Simulation summary

RPBE predicts that argutite (germanium(IV) oxide) (+1.6% (001) biaxial strain) has a calculated band gap E_g of 1.15 eV. As measured, unstrained GeO2 (rutile, P42/mnm) has a band gap of 4.68 eV.
GW (G0W0@PBE) predicts that half-Heusler TiNiGe in F-43m has a calculated band gap E_g of 0.96 eV.
DFT-LDA predicts that WMoO6 in P21/m has a calculated band gap E_g of 0.00 eV.
HSE gives pyrite-type ruthenium(IV) sulfide a calculated band gap E_g of 1.62 eV. Measurements on RuS2 (Pa-3) find a band gap of 1.3 eV (single crystal, optical).
GGA-PBEsol gives K₂Mg₃Ga₃ in R3m, no. 160 (+2.25% [112̄0]/[11̄00] shear strain) a calculated band gap E_g of 0.00 eV.
HSE06@PBE predicts that SiO2 in P6222 (+1% biaxial strain in the (0001) plane) has a calculated band gap E_g of 7.43 eV. As measured, unstrained SiO2 (phase not stated) has a band gap of 9.0 eV (300 K).
GGA-PBEsol predicts that W₂SSe₃ in P3m1, no. 156 has a calculated band gap E_g of 0.76 eV.
DFT-LDA gives TaNbSe₅ in Pm, no. 6 a calculated band gap E_g of 0.00 eV.